When Ni4Ge3As9 (Cm) is calculated with DFT (PBE), the cell parameter a is 11.78 Å, the length of lattice vector b is 8.430 Å, the lattice parameter c is 8.309 Å and the β angle of the conventional unit cell is 134.9 degrees.
We ran DFT (PBE) on ScAuGa (P6_3mc, no. 186) ((0001) plane strained biaxially by +1.6%) and found that its cell parameter a is 4.522 Å, its lattice parameter c is 6.389 Å, its mass per unit volume is 9.150 g cm⁻³, its mean distance to the closest neighbouring atom is 2.746 Å, its shortest bond length from Ga to its first coordination sphere is 2.618 Å and its longest Ga–X distance (X = first-shell neighbor) is 2.618 Å.
When TlBiMo2O6 (Pmm2, no. 25) ((100) plane strained biaxially by +3%) is calculated with r2SCAN+rVV10, the cell parameter a is 4.038 Å, the length of lattice vector b is 8.292 Å, the lattice parameter c is 4.026 Å, the mass per unit volume is 8.640 g cm⁻³, the mean distance to the closest neighbouring atom is 2.120 Å and the shortest bond length from O to its first coordination sphere is 1.946 Å.
As measured, unstrained LiBr (NaCl structure, Fm-3m) has a density of 3.464 g/cm³. When wurtzite LiBr (-3% axial strain in the [1-100] direction) is calculated with DFT (PBEsol), the cell parameter a is 4.061 Å, the lattice parameter c is 6.662 Å, the mass per unit volume is 2.966 g cm⁻³, the mean distance to the closest neighbouring atom is 2.503 Å, the shortest bond length from Li to its first coordination sphere is 2.503 Å and the longest Li–X distance (X = first-shell neighbor) is 2.518 Å.
Experimentally, GeSb2Te4 (stable, layered, R-3m) at ambient pressure has a density of 6.467 g/cm³ (calculated from lattice parameters). When GeSb2Te4 (I-4m2, no. 119) (at 1 GPa) is calculated with DFT (r2SCAN), the cell parameter a is 6.040 Å, the lattice parameter c is 11.94 Å, the mass per unit volume is 6.303 g cm⁻³, the mean distance to the closest neighbouring atom is 2.984 Å, the shortest bond length from Te to its first coordination sphere is 2.935 Å and the longest Te–X distance (X = first-shell neighbor) is 3.042 Å.
When Li2TaNbO6 (R3, no. 146) ((11-20) plane strained biaxially by +0.75%) is calculated with DFT (PBEsol), the cell parameter a is 5.161 Å, the lattice parameter c is 13.90 Å, the mass per unit volume is 6.000 g cm⁻³, the mean distance to the closest neighbouring atom is 1.931 Å, the shortest bond length from Nb to its first coordination sphere is 1.893 Å and the longest Nb–X distance (X = first-shell neighbor) is 2.110 Å.
When TiTa4NbC6 (P3m1, no. 156) (+1.6% axial strain in the [0001] direction) is calculated with DFT (PBEsol), the cell parameter a is 3.117 Å, the lattice parameter c is 15.54 Å, the mass per unit volume is 11.89 g cm⁻³, the mean distance to the closest neighbouring atom is 2.211 Å, the shortest bond length from Ta to its first coordination sphere is 2.210 Å and the longest Ta–X distance (X = first-shell neighbor) is 2.228 Å.
When Sr2TiTaO6 (P4/mmm, no. 123) is calculated with DFT (PBEsol), the cell parameter a is 3.967 Å, the lattice parameter c is 7.938 Å, the mass per unit volume is 6.646 g cm⁻³, the mean distance to the closest neighbouring atom is 2.126 Å, the shortest bond length from Ta to its first coordination sphere is 1.984 Å and the longest Ta–X distance (X = first-shell neighbor) is 1.986 Å.
When KH2PO3Te (Cm) (-1.2% uniaxial strain along [010]) is calculated with DFT (r2SCAN), the cell parameter a is 6.741 Å, the length of lattice vector b is 6.369 Å, the lattice parameter c is 6.458 Å, the mass per unit volume is 3.127 g cm⁻³, the mean distance to the closest neighbouring atom is 1.556 Å and the shortest bond length from H to its first coordination sphere is 1.022 Å.
As measured, LiZnSb (P63mc) has a = 4.428, c = 7.154 Å (powder XRD) and a density of 5.222 g/cm³ (GaGeLi type). When LiZnSb (P6_3mc, no. 186) is calculated with DFT (LDA), the cell parameter a is 4.328 Å, the lattice parameter c is 7.004 Å, the mass per unit volume is 5.672 g cm⁻³, the mean distance to the closest neighbouring atom is 2.668 Å, the shortest bond length from Sb to its first coordination sphere is 2.631 Å and the longest Sb–X distance (X = first-shell neighbor) is 3.169 Å.
We ran DFT (r2SCAN) on RuIrO4 (Cmmm, no. 65) ((100) plane strained biaxially by -1.5%) and found that its cell parameter a is 6.404 Å, its length of lattice vector b is 6.265 Å, its lattice parameter c is 3.101 Å, its mass per unit volume is 9.539 g cm⁻³, its mean distance to the closest neighbouring atom is 1.941 Å and its shortest bond length from Ru to its first coordination sphere is 1.948 Å.
We ran PBE+D3(BJ) on VSn3S8 (P2/m, no. 10) (-1.5% axial strain in the [100] direction) and found that its cell parameter a is 6.208 Å, its length of lattice vector b is 3.579 Å, its lattice parameter c is 11.32 Å, its mass per unit volume is 4.380 g cm⁻³, its mean distance to the closest neighbouring atom is 2.487 Å and its shortest bond length from S to its first coordination sphere is 2.353 Å.